First-principles data

Compound & Space group & System & Method & Remark & Result & measured \\
\hline
Ti4Ni4SnGeSi2 & Pm, no. 6 & - & PET-OMat-S (machine-learned potential) & - & B0 151 GPa & - \\
CoCuSi2 & - & (010) thin film, ca. 11 Å thick, in the ordered crystal's own setting & rev-vdW-DF2 & - & work function 4.22 eV & - \\
rocksalt CaSe(110) & - & 6.3-Å-thick slab & DFT-PBE & - & surface energy σ 0.84 J m⁻² & - \\
ZrTiH2 & Pmmm, no. 47 & - & r2SCAN+D3(BJ) & - & electronic DOS in a window of about ±0.4 eV centered on the Fermi energy 0.534 states/eV per atom & - \\
MgO & - & (110) thin film, thickness of about 7 Å, with substitution of the outermost Mg by Ni & DFT-PBEsol & - & mean nearest-neighbour distance 2.020 Å; thickness between the outermost atoms 5.828 Å; shortest interatomic distance between a substituted site and the remainder of the film 1.994 Å & - \\
Ni4AgCuSn2 & P4/mmm, no. 123 & - & PET-OMat-S (machine-learned potential) & - & cell volume per atom 14.0 Å³ per atom & - \\
MnFe2Co & P3m1, no. 156 & - & DFT-PBEsol & without LO-TO splitting & highest Γ-point phonon frequency 331 cm⁻¹ & - \\
Sn2Si4C5Ge & P3m1, no. 156 & - & MACE-MPA-0 (machine-learned potential) & - & single-crystal elastic constant C44 66.21 GPa; Poisson's ratio (Hill) 0.280; HV (empirical estimate) 10.93 GPa & - \\
Zn2GeO4(110) & I-42d, no. 122 & 5.0-Å-thick slab & HSE06@PBE & - & computed Eg 4.13 eV & bulk Zn2GeO4 (R-3): band gap 4.68 eV \\
ZnWO4 & C2/c, no. 15 & - & DFT (LDA) & - & cell volume per atom 11.2 Å³ per atom & ZnWO4 (P2/c): volume 11.03 Å³/atom (diffraction) \\
SbNi2AlO6 & R3 & neutral Ni vacancy (site 1 of 2), 40-atom cell & RPBE & - & computed largest energy gap near the Fermi level 0.781 eV; computed ε(lowest unoccupied) − ε(highest occupied) 0.000 eV & - \\
Hf2ZrSnO8 & Pmmm, no. 47 & - & SevenNet-0 (machine-learned potential) & - & transverse elastic wave velocity in the polycrystal 3.392 km s⁻¹; θD from the mean sound velocity 481.9 K & - \\